Computed values

- Cu2HgSiSeS2Te in Cm, #8, +3% [001] uniaxial strain: r²SCAN volume per atom 22.4 Å^3/atom
- CdHg2ZnTe4 in P-4m2, #115: PET-MAD-S 1.6+D3(BJ) (machine-learned potential) volume per atom 32.9 Å^3/atom
- Nb2Ru3Sn2 in R3m, #160: AM05 volume per atom 17.2 Å^3/atom
- Zn4HgS4Te in Cm: Stillinger-Weber (force field) volume per atom 22.4 Å^3/atom
- Y6GeTe3Se2 in C2/m, #12: r²SCAN volume per atom 27.0 Å^3/atom
- GdNi2P2 in I4/mmm, #139, -1.6% [100] uniaxial strain: GGA-PBEsol volume per atom 13.7 Å^3/atom
- In6P2AsSb3 in P3m1, #156: GGA-PBEsol volume per atom 30.3 Å^3/atom
- Pb2SnZr3O9 in P4/mmm, #123: MACE-MPA-0 (machine-learned potential) volume per atom 14.8 Å^3/atom
- Ti6IrGa2 in P-62m, #189: MACE-MPA-0 (machine-learned potential) volume per atom 16.5 Å^3/atom
- InGa2P2Sb in Imm2, #44, (010) in-plane biaxial strain of +1.5%: PET-OMAD-S (machine-learned potential) volume per atom 24.6 Å^3/atom
- MnCoB2 in Pmc21, #26, under 6 GPa: HSE (remark: doubtful: the cell isn't fully relaxed) volume per atom 8.4 Å^3/atom
- MgB2O4 in I4/m: GGA-PBEsol volume per atom 9.5 Å^3/atom
- Pt2ZrTeSe5 in Cm, #8: r²SCAN volume per atom 25.7 Å^3/atom
- Cd4Sn2S3Te3 in P3m1, #156: r²SCAN volume per atom 25.4 Å^3/atom
- FePt2Ni in P4/mmm, #123, (001) in-plane biaxial strain of +1.5%: EAM (force field) volume per atom 12.7 Å^3/atom
- Zr4NiCu in I422: r²SCAN volume per atom 18.6 Å^3/atom
- CdZnSSe in P63mc, #186, (10-10) in-plane biaxial strain of -2%: HSE volume per atom 23.8 Å^3/atom
- MnPt3 in P4/mmm: OFR2 (remark: not the ground state) volume per atom 14.7 Å^3/atom [measured: MnPt3 (Pm-3m): volume = 14.83 Å³/atom (diffraction)]
- BiZnPTe in R-3m, #166, (0001) in-plane biaxial strain of +0.5%: HSE06+D3 volume per atom 25.9 Å^3/atom
- C10H10Br4N2Pt in C2/m, #12: r2SCAN+D3(BJ) volume per atom 12.5 Å^3/atom
- Mg2SSe in P4/mmm: PET-MAD-S 1.6 (machine-learned potential) volume per atom 19.1 Å^3/atom
- BaIn2O4 in R-3m, #166: r2SCAN+D3(BJ) volume per atom 17.1 Å^3/atom [measured: BaIn2O4 (P21/c): volume = 14.68 Å³/atom (diffraction)]
- Ta6TiRu in I4/mmm, #139: r²SCAN volume per atom 17.2 Å^3/atom
- Cs2NaTbCl6 in Fm-3m: HSE volume per atom 32.1 Å^3/atom